DFT results

When Zn₂GaSbO₆ (space group R3) is calculated with r²SCAN, the volume is 10.4 A^3/atom.
We ran r²SCAN on LiZrSb (space group P6₃/mmc) and found that its volume is 19.6 A^3/atom.
We ran r²SCAN on PrCo₃O₆ (space group Cm) and found that its volume is 11.5 A^3/atom.
When Ti₅CuSb₂ (space group I4/mcm) is calculated with r2SCAN+rVV10, the volume is 17.2 A^3/atom.
We ran r2SCAN+rVV10 on PbBi2Te2 (space group R-3m) and found that its volume is 33.6 A^3/atom.
We ran r²SCAN on ScPd₂Be₃ (space group P6/mmm) and found that its volume is 13.2 A^3/atom.
When full-Heusler YPd₂Pb is calculated with r²SCAN, the volume is 20.0 A^3/atom. Measurements on it find a volume of 19.46 Å³/atom (diffraction).
We ran r2SCAN+rVV10 on LuTaC (space group R3m) and found that its volume is 16.1 A^3/atom.
When Ca8Si19O40F12 (space group P1) is calculated with r²SCAN, the volume is 13.6 A^3/atom.
When ZrSiS (space group I4/mmm) is calculated with r²SCAN, the volume is 17.1 A^3/atom. Measurements on ZrSiS (P4/nmm) find a volume of 16.86 Å³/atom (diffraction).
When Rb₂(NO₂)Br (space group Amm2) is calculated with r2SCAN+rVV10, the volume is 22.9 A^3/atom.
We ran r²SCAN on ThScPbBi (space group R3m) and found that its volume is 30.7 A^3/atom.